Computed values

Compound, Symmetry, System, Functional, Remark, Result, measured
Cs2MgCdP2, P-4m2, "Ag substituting for Cd, 1 in 8", r²SCAN+SOC, -, ΔE_sub 1.24 eV, -
Mo3NbW2, Cmmm, "(010) facet, 9.5 Å thin film", r2SCAN meta-GGA, -, WF 3.88 eV, -
Ga2SSe, -, "As-on-S substitution in a sheet, on 1 of 8 sublattice sites", DFT (PBEsol), -, ionization energy 5.59 eV, -
Cd5SSe4, I-4m2, -, DFT (PBEsol), -, lowest optical-branch frequency at the BZ center (negative for an imaginary mode) 34.37 1/cm, -
Ge2P4RuSn2, P1, -, HSE06 hybrid DFT, -, D_calc 5.649 g/cm^3; avg. NN distance rNN 2.408 Å; lattice constant a 5.195 Å; unit cell dimension b 5.998 Å; c-axis lattice parameter 6.493 Å; average distance from Ge to its 4 nearest neighbors 2.435 Å, -
Al2B3P4As, R3m, -, MACE-MPA-0 (machine-learned potential), without LO-TO splitting, highest phonon wavenumber at q = 0 (without LO–TO splitting) 608 1/cm, -
As3Bi2La8PTe2, C2/m, -, r2SCAN meta-GGA, -, DOS within ~0.4 eV of EF 0.332 states/eV per atom; mixing enthalpy with respect to P2/m La4BiAs2Te and P2/m La4BiP2Te 0.425 meV per atom, -
FeNi2, I4/mmm, -, WC, -, magnetic moment 1.25 Bohr magnetons per atom, "FeNi2 (alloy, Fm-3m): saturation moment per atom 1.444 μB (2 K, SQUID)"